DFT results

CaIrZn3(100) slab [P4/nmm], top layer 2 Zn, then CaIrZn by r²SCAN -> E_vac − E_F 4.05 eV
bcc Na(110) slab, top layer Na, then Na by r²SCAN -> E_vac − E_F 2.85 eV [experiment: Na (Im-3m): work function = 2.75 eV]
W6PCl17(100) slab [C2], top layer Cl, then 3 Cl by r²SCAN+U+rVV10 -> isotropic surface stress f (tensile positive) 0.0 N/m
Rb2MnS2 [Ibam], neutral Mn vacancy, Mn-rich by r²SCAN+rVV10 -> formation enthalpy 3.32 eV
delafossite LuAgO2(01-15) slab, top layer half a layer of Ag, then O by r²SCAN -> onset of empty surface states below the bulk CB edge 0.37 eV, isotropic surface stress f (tensile positive) 0.5 N/m
GaAlN2 [Pmc21], Mg on Ga's site by DD-RSH-CAM (remark: further charges may be stable) -> acceptor level (0/-1) above E_v 1.06 eV, acceptor level (0/-1) below E_c 3.96 eV
SiSeS [P21/c] by r²SCAN+rVV10 -> theoretical direct band gap 3.09 eV
Cs2Zn(N3)4(010) slab [Pca21], top layer Cs (out of Cs2N2), then half a layer of N, half a layer of N, half a layer of N, CsN2 (out of Cs2N2) and N by r²SCAN -> shift of the outer Cs atoms toward the vacuum, relative to the slab midplane -0.50 Å
MoO(PO4) [P4/n], (001) surface, ending in O over Mo and 4 O by r²SCAN+U+rVV10 -> μ_loc (topmost Mo atoms) 0.41 Bohr magnetons
AgIn2AsS2 [I-4m2], substitutional Sn on the In site by DD-RSH-CAM -> donor level (+1/0) above E_v 0.99 eV, donor level (+1/0) below E_c 0.00 eV
alpha-quartz SiO2 [P3221], Al on Si's site next to As on Si's site by r²SCAN -> E_b for (Al(Si)–As(Si))^+1 formed from Al(Si)^0 + As(Si)^+1 (positive if bound) 0.48 eV, E_b for (Al(Si)–As(Si))^0 formed from Al(Si)^-1 + As(Si)^+1 (positive if bound) 1.33 eV, E_b for (Al(Si)–As(Si))^-2 formed from Al(Si)^-1 + As(Si)^-1 (positive if bound) -0.91 eV
Mg3BN3 [P63/mmc], B on the N site, 4e Wyckoff site, (x, y, z) = (0, 0, 0.08) by HSE (remark: further charges may be stable) -> acceptor level (0/-1) above E_v 1.56 eV, acceptor level (0/-1) below E_c 0.97 eV, double acceptor level (-1/-2) above E_v 2.42 eV, double acceptor level (-1/-2) below E_c 0.11 eV
cubic perovskite BaZrO3(100) slab, top layer ZrO2, then BaO, from the bulk band edges by HSE -> E_vac − E_CBM 1.54 eV
MgB2C2 [Cmce], substitutional vanadium on the Mg site, position 8d, fractional coordinates 0.15, 0, 0, growth limit with the lowest E_form for this defect by r²SCAN with HSE06 band edges -> E_form at the VBM (q = +3) 1.32 eV, E_form at the VBM (q = +2) 0.68 eV, E_form at the VBM (q = +1) 0.68 eV, E_form at the VBM (q = 0) 1.14 eV, E_form at the VBM (q = -1) 3.00 eV, E_form at the VBM (q = -2) 5.19 eV
zircon-type ZrSiO4, P–vacancy defect pair (P(Si)–V(Si)) by HSE (remark: the host may rearrange around P_Si–v_Si(+3); P_Si–v_Si(+3) has rearranged away from the named sites; P_Si–v_Si can rearrange into a lower defect; a lower state of P_Si–v_Si(+3) may be missing; v_Si(0) can rearrange into a lower defect; the host may rearrange around v_Si(0); v_Si can rearrange into a lower defect) -> E_b for p-type limit, E_F = E_v (positive if bound) 1.77 eV
YMgAl0.524Zn0.476 [P-62m], random solid solution by r²SCAN -> mixing energy 6.6 meV/atom, alloy interaction parameter 0.079 eV per shared site, volumetric mass density 3.78 g/cc, unit-cell volume increase over the Vegard value -0.3 %